[r2SCAN meta-GGA] CdHgS2 [R3m]: V/N = 25.7 Å^3/atom
[r2SCAN meta-GGA] Nb2AlC [P63/mmc], on the lattice of Zr2AlC: elastic stiffness c33 = 140.8 GPa, elastic stiffness c44 = 78.55 GPa, isotropic Poisson ratio (VRH) = 0.095, longitudinal sound velocity vl (polycrystalline) = 5.554 km/s, polycrystalline transverse sound velocity = 3.715 km/s, elastic Debye temperature θD = 466.4 K; vs expt.: unstrained Nb2AlC (211 MAX phase, P63/mmc): transverse speed of sound = 4306 m/s; unstrained Nb2AlC (P63/mmc): Poisson's ratio = 0.21 (polycrystal, ultrasonic speeds of sound), longitudinal speed of sound = 7.125 km/s (polycrystal, ultrasonic speeds of sound), Debye temperature = 577 K (polycrystal, from elastic constants, ultrasonic speeds of sound)
[DFT-LDA] Cu2Se4Si [I-42m]: average DOS within approximately ±0.2 eV of the Fermi level = 0.791 states/eV per atom
[SCAN+rVV10] LiHfIrSi [F-43m]: formation enthalpy = -0.96 eV atom⁻¹
[r2SCAN meta-GGA] Fe6GeMn [P-6m2], +3.6% uniaxial strain along [11-20]: spin polarization near the Fermi level = -44.16 %, maximum atom-resolved spin moment = 3.308 μB, strain energy Es = -73.25 meV atom⁻¹, σ_uniaxial (tensile > 0) = -4.341 GPa
[SCAN+rVV10] B2InN4Sc [P4/mmm]: average DOS within approximately ±0.2 eV of the Fermi level = 0.184 states/eV per atom
[GGA-PBEsol] Cd4GdLa3Pd8 [R-3m]: formation enthalpy = -0.64 eV atom⁻¹
[DFT-LDA] cubic Br3CsPb [Pm-3m]: hole eff. mass (directional harmonic avg.) = 0.117 m₀; vs expt.: Br3CsPb (Pnma): hole mass = 0.26 m_e (angle-resolved photoelectron spectroscopy)